hybrid DFT (HSE06) gives Ag2ZnI4 [Fd-3m] a calculated VBM–CBM gap of 2.19 eV. hybrid DFT (HSE06) gives Ca2AlTaO6 [R-3] a calculated VBM–CBM gap of 5.78 eV. hybrid DFT (HSE06) predicts that CaAl2O(BO3)2 [R32] has a calculated VBM–CBM gap of 6.53 eV. hybrid DFT (HSE06) gives CuGa5Te8 [P-42m] a calculated VBM–CBM gap of 1.00 eV. hybrid DFT (HSE06) gives rhombohedral ordered Hg0.5Zn0.5PoO3 [R3, no. 146] a calculated VBM–CBM gap of 3.45 eV. r2SCAN+rVV10 gives BaThAu4 [P6/mmm] a calculated VBM–CBM gap of 0.00 eV. hybrid DFT (HSE06) predicts that orthorhombic CuBeBr3 [C222, no. 21] has a calculated VBM–CBM gap of 3.97 eV. hybrid DFT (HSE06) gives Li2PbF6 [P-31m] a calculated VBM–CBM gap of 5.28 eV. DFT (PBE) gives orthorhombic La2Ni2In [Cmmm, no. 65] a calculated VBM–CBM gap of 0.00 eV. Measurements on La2Ni2In (P4/mbm) find a band gap of 0 eV (a metal, no gap). DFT (PBE) gives tetragonal ThNi2 [P4/nmm, no. 129] a calculated VBM–CBM gap of 0.00 eV. hybrid DFT (HSE06) predicts that K2ZnH4 [Fddd] has a calculated VBM–CBM gap of 4.70 eV. HSE06+D3 predicts that rhombohedral magnesium tellurite [R-3, no. 148] has a calculated VBM–CBM gap of 4.59 eV. HSE06+D3 gives Tl2Cu2GeS4 [Ibam] a calculated VBM–CBM gap of 1.38 eV. hybrid DFT (HSE06) gives orthorhombic indium antimonate [Cmmm, no. 65] a calculated VBM–CBM gap of 2.56 eV. HSE06+D3 predicts that Li3Bi [Fm-3m] has a calculated VBM–CBM gap of 0.88 eV. In experiments on it, the band gap is 0.7 eV (thermal gap). DFT (r2SCAN) predicts that ZrGa2 [P4/nmm] has a calculated VBM–CBM gap of 0.00 eV. DFT (r2SCAN) gives rhombohedral K2Li6Pd [R-3m, no. 166] a calculated VBM–CBM gap of 0.00 eV. hybrid DFT (HSE06) predicts that monoclinic BaPb2O5 [C2/c, no. 15] has a calculated VBM–CBM gap of 1.82 eV. hybrid DFT (HSE06) predicts that trigonal tin(IV) oxide [P-3m1, no. 164] has a calculated VBM–CBM gap of 3.40 eV. In experiments on SnO2 (P42/mnm), the band gap is 3.6 eV (n-type). DFT (r2SCAN) predicts that cubic Cu4TiSe4 [P-43m, no. 215] has a calculated VBM–CBM gap of 1.42 eV. When it is measured, the smallest direct gap is 1.35 eV (cubic, Cu-disordered, powder, UV-Vis spectrophotometry). r2SCAN+rVV10 gives Pd3PaSe4 [P42/mmc] a calculated VBM–CBM gap of 0.00 eV. hybrid DFT (HSE06) gives 2D layered perovskite caesium antimony iodide a calculated VBM–CBM gap of 1.84 eV. When Cs3Sb2I9 (P-3m1) is measured, the band gap is 2.05 eV (layered perovskite). hybrid DFT (HSE06) predicts that Tl2ZrBr6 [P4/mnc] has a calculated VBM–CBM gap of 3.54 eV. DFT (r2SCAN) gives hexagonal ReSiB2P3 [P63mc, no. 186] a calculated VBM–CBM gap of 0.49 eV. DFT (r2SCAN) gives trigonal Ni2Ga3 [P-3m1, no. 164] a calculated VBM–CBM gap of 0.00 eV. DD-r2SCANH predicts that brucite MDH has a calculated VBM–CBM gap of 8.93 eV. hybrid DFT (HSE06) predicts that orthorhombic LiInGeO4 [Pnma, no. 62] has a calculated VBM–CBM gap of 4.31 eV. hybrid DFT (HSE06) predicts that La2Pr2O4Se3 [Amm2] (remark: 4f levels left out) has a calculated VBM–CBM gap of 2.39 eV. DFT (PBE) predicts that trigonal YZr2Mo6 [P-3m1, no. 164] has a calculated VBM–CBM gap of 0.00 eV. evGW0 gives LiSbO3 [R-3] a calculated VBM–CBM gap of 5.82 eV. hybrid DFT (HSE06) gives orthorhombic ordered Sc0.5Ga0.5N [Pmc21, no. 26] a calculated VBM–CBM gap of 3.66 eV. r2SCAN+rVV10 gives ThTeBr2 [Cmc21] a calculated VBM–CBM gap of 1.74 eV.